Dy6FeTe2 (P-62m): calculated and measured properties

### Volume
| source | value | notes |
|---|---|---|
| r²SCAN+rVV10 | 26.19 Å³/atom | calculated |
| lab | 26.18 Å³/atom | diffraction |